Cu2PtPd3Mg2 (space group I-4m2, #119) by DFT-r2SCAN => D_calc 10.08 g/cm^3, signed distance to the hull of all other phases (positive above) -3 meV atom⁻¹, cohesive energy 4.15 eV per atom, total density of states (TDOS) at E_F 0.29 per eV per atom
Hg2Hf6Se (space group P-62m, #189) by DFT-r2SCAN => mean atomic volume 20.8 A^3/atom
orthorhombic PbCl2 by HSEsol => calculated energy gap 4.70 eV; vs expt.: band gap = 4.88 eV (orthorhombic, 298 K)
GdZnGa (space group P-6m2) by DFT-PBE => mean atomic volume 20.9 A^3/atom
CsSbI6 (space group C2/c) by DFT-HSE06 => calculated min. direct gap 0.95 eV
Fe2CoO4 (space group P4122, #91) by r²SCAN+U => E_form -1.60 eV per atom; vs expt.: Fe2CoO4 (Fd-3m): formation enthalpy = -1089 kJ/mol (298 K)
SrSiN2 (space group P21/c, #14) by DFT-PBE => D_calc 4.22 g/cm^3, signed distance to the hull of all other phases (positive above) -78 meV atom⁻¹, cohesive energy 5.34 eV per atom
Pb2GeC12F6 (space group P1, #1) by DFT-r2SCAN => net magnetization 0.00 μB/atom
TiRb2N2 (space group Ibam, #72) by r²SCAN+rVV10 => mean atomic volume 20.2 A^3/atom
PdNa2Cl6 (space group P21/c, #14) by r²SCAN+rVV10 => calculated energy gap 1.75 eV
Zn3Ba2As2O2 (space group I4/mmm, #139) by DFT-r2SCAN => net magnetization 0.00 μB/atom
FeTcMoB2 (space group Cmmm, #65), transition: Néel by PBE linear response, Monte Carlo => Néel point calculated by the linear-response method 338 K
AuEuSi (space group P63/mmc, #194) by DFT-r2SCAN => bulk modulus B 73 GPa
PbLi3KO4 (space group P-1, #2) by DFT-r2SCAN => mean atomic volume 12.3 A^3/atom; vs expt.: volume = 12.34 Å³/atom (diffraction)
Hg2LiCsS3 (space group P2221, #17) by DFT-HSE06 => calculated energy gap 1.72 eV
HfZnO3 (space group R3c, #161) by DFT-r2SCAN => net magnetization 0.00 μB/atom